Experiment gives GaAlO3 (alloy, R-3c) a band gap of 6.45 eV (film, XPS energy-loss onset). PBE0@PBE gives monoclinic GaAlO3 (space group C2/m) (-3% biaxial strain in the (001) plane) a theoretical lowest direct band-gap energy E_dir of 6.510 eV.
revPBE predicts that Sr2ScNbO6 (space group Amm2) (-3% biaxial strain in the (010) plane) has a theoretical lowest direct band-gap energy E_dir of 1.250 eV.
HSE06 gives SrCaTiZrO6 (space group F-43m) a theoretical lowest direct band-gap energy E_dir of 3.962 eV.
GW (G₀W₀@PBEsol) predicts that SiSe2 (space group P3_121) (+0.5% biaxial strain in the (0001) plane) has a theoretical lowest direct band-gap energy E_dir of 2.488 eV.
mBJ predicts that Rb2PtCl4 (space group P4/mmm) has a theoretical lowest direct band-gap energy E_dir of 2.680 eV.
HSE06 predicts that Sc2PbHfO6 (space group R-3) (at 3 GPa) has a theoretical lowest direct band-gap energy E_dir of 4.423 eV.
HSEsol gives an ultrathin sheet of In4TeS3 (+3% biaxial strain in its plane) a theoretical lowest direct band-gap energy E_dir of 2.427 eV.
HSE06 gives InAlAsSb (space group Pmm2) (+2.4% uniaxial strain along [001]) a theoretical lowest direct band-gap energy E_dir of 0.645 eV.
GLLB-SC gives GeSiN2O (space group Cm) a theoretical lowest direct band-gap energy E_dir of 5.868 eV.
LDA gives YZn3PAs2 (space group P-6m2) (+2.25% biaxial strain in the (11-20) plane, other dimensions held) a theoretical lowest direct band-gap energy E_dir of 0.556 eV.
PBEsol0 gives Ba2SrTi3O9 (space group P3m1) a theoretical lowest direct band-gap energy E_dir of 4.840 eV.
HSE06 gives In4Te2SeS (space group P3m1) (remark: doubtful: the step to a band edge, which was taken from another method's bands, may not hold here) a theoretical lowest direct band-gap energy E_dir of 0.590 eV.
In experiments on Sb2WO6 (P-1), the band gap is 2.42 eV (nanostructure, UV-vis absorption edge of a suspension). PBEsol gives Sb2WO6 (space group Aea2) (-1% biaxial strain in the (010) plane) a theoretical lowest direct band-gap energy E_dir of 1.016 eV.
PBE gives YSc2InN4 (space group Cm) a theoretical lowest direct band-gap energy E_dir of 0.765 eV.
PBE0@PBE gives YAlN2 (space group R-3m) a theoretical lowest direct band-gap energy E_dir of 4.056 eV.
Experiment gives GaCuO2 (Pna21) a band gap of 1.47 eV (powder, diffuse reflectance absorption edge). PBE predicts that 2H-GaCuO2 (space group P63/mmc) has a theoretical lowest direct band-gap energy E_dir of 1.448 eV.
PBEsol predicts that cubic PbTiO3 (space group Pm-3m) has a theoretical lowest direct band-gap energy E_dir of 1.561 eV.
When WMoSe4 (alloy, P63/mmc) is measured, the smallest direct gap is 1.6 eV (80 K, reflectance). r2SCAN+rVV10 predicts that WMoSe4 (space group P-3m1) has a theoretical lowest direct band-gap energy E_dir of 1.367 eV.
HSE06 gives MgHgSeTe (space group Pmm2) a theoretical lowest direct band-gap energy E_dir of 1.240 eV.
HSE06@PBE gives Li6PAs (space group P-6m2) (+3% biaxial strain in the (10-10) plane) a theoretical lowest direct band-gap energy E_dir of 2.308 eV.
In the lab, AlGa3N4 (alloy, P63mc) shows a band gap of 3.95 eV (film, 106 nm, 300 K, spectroscopic ellipsometry). HSE06@PBE predicts that AlGa3N4 (space group P3m1) (-2.25% uniaxial strain along [11-20], other dimensions held) has a theoretical lowest direct band-gap energy E_dir of 3.711 eV.
HSE06 predicts that TeMoO6 (space group P4mm) has a theoretical lowest direct band-gap energy E_dir of 2.461 eV.
LDA+U predicts that KLaSn2O6 (space group Fm-3m) has a theoretical lowest direct band-gap energy E_dir of 1.787 eV.
PBE predicts that As2SiO5 (space group Cmc2_1) has a theoretical lowest direct band-gap energy E_dir of 3.123 eV.
When unstrained PbS (rocksalt, Fm-3m) is measured, the smallest direct gap is 0.41 eV (300 K, direct). GW (G₀W₀@LDA) predicts that galena (PbS) (+4.5% uniaxial strain along [110]) has a theoretical lowest direct band-gap energy E_dir of 0.841 eV.
HSE06@PBE predicts that Ca2AsCl (space group P3m1) (-1.5% biaxial strain in the (0001) plane) has a theoretical lowest direct band-gap energy E_dir of 2.286 eV.
In experiments on Cs2Te (Pnma), the band gap is 3.3 eV. r2SCAN predicts that Cs2Te (space group P6_3/mmc) has a theoretical lowest direct band-gap energy E_dir of 2.250 eV.
As measured, unstrained AlAs (zincblende, F-43m) has a smallest direct gap of 3.03 eV (300 K, excitonic gap, photoluminescence). HSE06 gives wurtzite AlAs (space group P6_3mc) (+1.5% uniaxial strain along [1-100]) a theoretical lowest direct band-gap energy E_dir of 2.398 eV.
HSE06 gives an ultrathin sheet of GeBi2Te4 (+2% biaxial strain in its plane) a theoretical lowest direct band-gap energy E_dir of 0.831 eV.
GW (G₀W₀@PBEsol) predicts that Li2TiO3 (space group Immm) has a theoretical lowest direct band-gap energy E_dir of 4.300 eV.
HSEsol predicts that InAlO3 (space group R-3c) has a theoretical lowest direct band-gap energy E_dir of 3.654 eV.
PBEsol gives Mg4Zn3O7 (space group R3m) a theoretical lowest direct band-gap energy E_dir of 2.294 eV.